Calculated properties

Calculations on Sb substituting for Se (site 1 of 2) in Cd5S3Se2 in R3m (25% Sb) with DFT (PBEsol) yield a lattice parameter a of 4.178 Å, a c lattice constant of 52.63 Å, a mean distance between the dopant and its 4 nearest neighbours of 2.804 Å and a volume change per atom of 1.468 %. With HSE06@PBE, we obtain for the antifluorite sodium telluride (111) surface (8.4 Å thick) a conduction band minimum below the vacuum level of 1.7 eV. Calculations on rock-salt TaC in Fm-3m with RPBE yield a volume per atom of 11 Å³/atom. When it is measured, the volume is 11.04 Å³/atom (diffraction). Calculations on the B3 beryllium sulfide (110) surface (15.5 Å thick) with SCAN yield a computed minimum direct band gap of 3.833 eV. With DFT (r2SCAN), we obtain for La3YTa2Nb2O16 in C2 a volume per atom of 13 Å³/atom. Calculations on neutral V_P in In2AlPAs2 in Cm (36-atom supercell, referenced to the pure elements) with vdW-DF-cx (remark: doubtful: it includes the strain energy of another functional's geometry) yield an energy of formation of 2.6 eV. With DFT-LDA, we obtain for a sheet of SnCuO2 in P4mm (2 layers) (remark: doubtful) a workfunction of 5.5 eV. With HSE06@PBE, we obtain for the cubic strontium fluoride (111) surface (6.8 Å thick) an ionization potential (IP) of 9.5 eV. In the lab, SrF2 (Fm-3m) shows an ionisation energy of 10.96 eV (printed as work function, Fermi energy plus half the gap). With DFT (PBEsol), we obtain for neutral V_Ga (next to 2 As and 2 P) in ordered GaP0.5As0.5 in C2 (36-atom supercell, referenced to the pure elements) (remark: doubtful: it includes the strain energy of another functional's geometry) an energy of formation of 3.7 eV. Calculations on the scandium indium gallium nitride ScInGaN3 in P3m1 with MACE-MPA-0 (machine-learned potential) yield a bulk elastic modulus of 187 GPa. Calculations on In2AlAs3 in P3m1 with DFT (PBE) yield a volume per atom of 27 Å³/atom. With PET-OMat-S (machine-learned potential), we obtain for In substituting for Sn in ZnSnSb2 in I-42d (1 in 8) an energy of substitution of 0.0 eV.